Simulation summary

Experimentally, HgNi (P4/mmm) has a volume of 13.99 Å³/atom (diffraction). Calculations on HgNi (Pm-3m, cubic) with LDA yield an atomic volume of 14.5 Å^3/atom.
In the lab, SiC (R3m) shows a volume of 10.36 Å³/atom (diffraction). Calculations on SiC (P6_3/mmc, hexagonal) with non-SCC DFTB (tight binding) yield an atomic volume of 11.5 Å^3/atom.
Calculations on Ti5NbC3N3 (P3m1, trigonal) with GFN1-xTB (tight binding) yield an atomic volume of 9.0 Å^3/atom.
With OFR2, we obtain for LaPdGe2Si (I4mm, tetragonal) (under biaxial strain of +1% in the (100) plane) an atomic volume of 19.4 Å^3/atom.